DFT results

According to TPSSh, SnO$_{2}$ (tin dioxide) (C2/m, monoclinic) has a calculated bandgap energy of 2.8 eV. Measurements on SnO2 (tetragonal, P42/mnm) find a band gap of 3.6 eV. At the r2SCAN meta-GGA level, BiTl$_{3}$S$_{4}$ (I4/mmm, tetragonal) shows a calculated bandgap energy of 0.0 eV. According to DFT (PBEsol), orthorhombic CuSrO$_{2}$ (pressure: 5 GPa) has a calculated bandgap energy of 0.0 eV. Experiment gives CuSrO2 (Cmcm) at ambient pressure a band gap of 1.42 eV (single crystal, 300 K, polarized absorption). According to OFR2, Na$_{2}$KAs (R3m, rhombohedral) (remark: doubtful: the gap is so narrow that the bands may be crossed or inverted) has a calculated bandgap energy of 0.1 eV. According to mBEEF, hcp silver has a calculated bandgap energy of 0.0 eV. As measured, Ag (Fm-3m) has a band gap of 0 eV (a metal, no gap). According to HSE06 hybrid DFT, RhSrKH$_{6}$ (F-43m, cubic) ((110) biaxial strain, ε = +2%) has a calculated bandgap energy of 4.3 eV. At the mTASK level, Ba2ZrSnO6 (Fm-3m) (at 3 GPa) shows a calculated bandgap energy of 5.7 eV. Experimentally, BaZr0.5Sn0.5O3 (alloy, Pm-3m) at ambient pressure has a band gap of 4.2 eV (UV-vis diffuse reflectance at room temperature). At the DD-PBE0 level, CdTa$_{2}$O$_{6}$ (cadmium metatantalate) (Imm2, orthorhombic) shows a calculated bandgap energy of 4.5 eV.